With PET-OMat-S (machine-learned potential), we obtain for trigonal NbSiC2 (P3m1, #156) an elastic constant C44 of 23.08 GPa and a ν (Hill average) of 0.354.
Calculations on cubic BaLaFe2O6 (Fm-3m, #225) (uniaxial strain ε = -1% along [111]) with DFT-PBEsol yield a volume of 11.3 Å^3/atom.
Calculations on SiGe (R3m) with GFN1-xTB (tight binding) (remark: without LO-TO splitting) yield an ω_max(Γ) of 410 cm^-1. Measurements on Si0.5Ge0.5 (diamond-type random alloy, Fd-3m) find a highest zone-centre phonon of 490 cm⁻¹ (film, 300 K, Raman scattering).
Calculations on TaMoN2 (Pmm2) with DFT-PBE yield a K0 of 338 GPa.
With DFT-PBEsol, we obtain for monoclinic Rb2Mg8YLuSb8 (C2/m, #12) (biaxially strained by -1% in the (001) plane) (remark: doubtful: the gap is so narrow that the bands may be crossed or inverted) a calculated VBM–CBM gap of 0.14 eV.
Calculations on AlB2N3 (Fmm2) (at 1.5 GPa) with rev-vdW-DF2 yield a longest B–neighbour distance in the first coordination sphere of 1.513 Å and a ΔV/V of -4.510 %.
Calculations on cubic NaLaSn2O6 (Fm-3m, #225) (P = 2.5 GPa) with DFT (LDA) yield an electron effective mass m* of 0.24 m₀.
Calculations on rhombohedral MgPdO2 (R-3m, #166) with DFT-HSE06 yield a calculated VBM–CBM gap of 0.00 eV.
Calculations on tetragonal InVSi2S2 (P4mm, #99) with SevenNet-l3i5 (machine-learned potential) (remark: doubtful: it relaxed to a cell whose proportions differ from the given one's by over 8%) yield a lowest optical-branch frequency at the BZ center (negative for an imaginary mode) of -77.28 cm^-1.
With rev-vdW-DF2, we obtain for WMoTe4 (P-3m1) (-1% uniaxial strain along [0001]) a strain energy per atom of 0.436 meV/atom and an axial stress under uniaxial loading (tensile positive) of -0.497 GPa.
Calculations on FePtPdNi (Pmmm) (-4.5% biaxial strain in the (010) plane) with DFT-PBEsol yield a volume of 12.5 Å^3/atom.
With PBEsol+D3, we obtain for cubic trisilicon tetranitride a calculated minimum vertical band gap of 3.247 eV. In experiments on Si3N4 (Fd-3m), the band gap is 4.8 eV (c (cubic)).
Calculations on orthorhombic VSnS4 (Cmmm, #65) with DFT-PBEsol yield a net magnetic moment μ of 0.17 μB per atom.
Calculations on B2 AlRu (Pm-3m, #221) with DFT (LDA) yield a density of states N(E) averaged over approximately EF ± 0.2 eV of 0.752 states/eV per atom and an avg. Fermi velocity vF of 5.823 10⁵ m/s.
Calculations on monoclinic MgCdZn2Si2O8 (C2, #5) (biaxially strained by -1.5% in the (010) plane) with WC (remark: doubtful) yield a hole conductivity effective mass (directional harmonic mean) of 4.015 m₀.
Calculations on orthorhombic NbW (Cmmm, #65) (uniaxial strain ε = +0.75% along [010]) with DFT-PBEsol yield a volume of 16.5 Å^3/atom.
With PET-OMAD-S (machine-learned potential), we obtain for orthorhombic Cu6GaPb (Pmm2, #25) a lowest optical-branch frequency at the BZ center (negative for an imaginary mode) of 67.89 cm^-1.
With rSCAN, we obtain for hexagonal Ta4NbN5 (P-6m2, #187) a volume of 10.8 Å^3/atom.
Calculations on Pd5PbGe (R3m) with DFT-PBE yield a volume of 17.8 Å^3/atom.
With LAK, we obtain for tetragonal HfZrGe2O8 (P-4m2, #115) an electron effective mass m* of 0.53 m₀.
Calculations on trigonal Al3As2Sb (P3m1, #156) with DFT-PBE yield a K0 of 60 GPa.
With SevenNet-0 (machine-learned potential), we obtain for HfCoVSi2 (I-4m2) a volume of 14.4 Å^3/atom.
With SCAN, we obtain for tetragonal Ir2Pd (I4/mmm, #139) (biaxially strained by -1.6% in the (001) plane) a density of states N(E) averaged over approximately EF ± 0.2 eV of 1.087 states/eV per atom, an avg. Fermi velocity vF of 4.408 10⁵ m/s and an avg. in-plane stress (+ = tension) of -8.772 GPa.
With WC, we obtain for orthorhombic ScVSi2 (Pmc21, #26) a density of states N(E) averaged over approximately EF ± 0.2 eV of 0.352 states/eV per atom.